Calculations on Mg4TeSe2S [Pmn21] with r²SCANh yield a volume of 26.9 Å^3/atom.
Calculations on BaRuB [P4/nmm] with vdW-DF3-opt2 yield a volume of 25.5 Å^3/atom.
With HSEsol, we obtain for ordered Hg₀.₄Cd₀.₄Zn₀.₂Se [C2] a volume of 26.8 Å^3/atom.
Calculations on Sb₃OS₃ [P6₃/m] with r²SCAN+rVV10 yield a volume of 23.9 Å^3/atom.
Calculations on VLiAs [P4/nmm] with r²SCAN yield a volume of 16.1 Å^3/atom.
Calculations on Ti₆C₅ [C2/m] with r²SCAN yield a volume of 11.1 Å^3/atom.
Calculations on scheelite-type ReKO₄ with r²SCAN+rVV10 yield a volume of 16.3 Å^3/atom. In the lab, ReKO4 (I41/a) shows a volume of 16.92 Å³/atom (diffraction).
With r²SCAN, we obtain for Ni₃Sr₂ [Cmce] a volume of 20.0 Å^3/atom.
Calculations on Ca2(O2)3 [C2/m] with r²SCAN+U+rVV10 yield a volume of 13.2 Å^3/atom.
With r²SCAN, we obtain for ordered Hf₀.₅Zr₀.₅ [P6̄m2] a volume of 22.9 Å^3/atom.
Calculations on double perovskite ScBa₂SbO₆ with r²SCAN yield a volume of 13.9 Å^3/atom.
With r²SCAN, we obtain for In₇Ba₂Ge [P4̄m2] a volume of 29.6 Å^3/atom.
With r²SCAN, we obtain for TmNi3Ga2 [P6/mmm] a volume of 14.4 Å^3/atom.
Calculations on Ga₃Mn₂ [P4₁32] (spin-paired calculation) with r²SCAN yield a volume of 12.8 Å^3/atom.
With r²SCAN+rVV10, we obtain for BSe [R3̄m] a volume of 16.3 Å^3/atom.
Calculations on Ru₃CoSc₄ [I4/mmm] with r²SCAN yield a volume of 16.2 Å^3/atom.